Ca3In3Sn2(001) (space group Cmcm), 16.3 Å thick film by HISS (remark: doubtful: it includes the strain energy of another functional's geometry) => surface formation energy 0.51 J m-2
InGa4P2Sb3(11-20) (space group R3m), 4.2 Å thick film by HSE06 => conduction band minimum below the vacuum level 3.55 eV
Hg2SeTe (space group Pmn21), (100) surface, 9.0 Å film by mBEEF => ionization potential 5.42 eV
PtCu6 (space group R-3m), gold replacing platinum (AuPt), 1 out of 4 by MACE-MPA-0 (machine-learned potential) => ΔE_sub 0.42 eV
Al2B4PAs5 (space group Cm), neutral arsenic vacancy (VAs) (site 4 of 5), simulation box of 36 atoms by HSE06 => computed largest spacing between adjacent energy levels near the Fermi level 0.247 eV, computed energy separation between the highest filled and lowest empty states 0.000 eV
Zr2NiSi3 (space group Fmmm) by optB86b-vdW => density of states within about 0.4 eV of the Fermi energy 0.284 states/eV per atom
lithium azide (LiN3) (space group R-3m), (11-20) slab, 9.7 Å thick film by PBEsol+D3(BJ) (remark: doubtful: it includes the strain energy of another functional's geometry) => surface formation energy 0.34 J m-2
β-Li3TaO4 (space group C2/c) by MN15-L => computed largest spacing between adjacent energy levels near the Fermi level 5.322 eV, computed energy separation between the highest filled and lowest empty states 5.322 eV [lab value: smallest direct gap = 4.85 eV (diffuse reflectance)]
TaNb3Ni8Cu4 (space group Fmm2) by PET-OMat-S (machine-learned potential) => formation energy from the elements -0.18 eV/atom
YWN3(100) (space group Ama2), 5.6 Å thick film by HSEsol => ionization potential 4.92 eV
Hf2S3Se (space group Pm), 2D form, number of layers: 1 by r2SCAN+D3(BJ) (remark: doubtful: two programs disagree under rVV10) => reciprocal of the direction-averaged inverse hole effective mass 0.239 m0
MgZn6Se5Te2 (space group R3m), neutral zinc vacancy (VZn) (site 2 of 6), simulation box of 42 atoms by r²SCAN => average outward displacement of the defect's nearest neighbors -0.222 Å, maximum host-atom displacement 0.236 Å
Ga4AlN2P3 (space group R3m), Ge substituting for Ga (site 3 of 4), 1 in 12 by r²SCAN => density of states within about 0.4 eV of the Fermi energy 0.080 states/eV per atom
Mg5VO6(010) (space group C2/m), 4.5 Å thick film by HSE06 => computed band gap E_g 0.00 eV
B20 MnSi (space group P213) by HSE06 => computed band gap E_g 0.00 eV [lab value: band gap = 0 eV (a metal, no gap)]
Pb4SnS4Se (space group Cm), neutral S vacancy (site 1 of 4), 30-atom cell, from the pure elements by PET-MAD-S 1.6 (machine-learned potential) => formation enthalpy 2.83 eV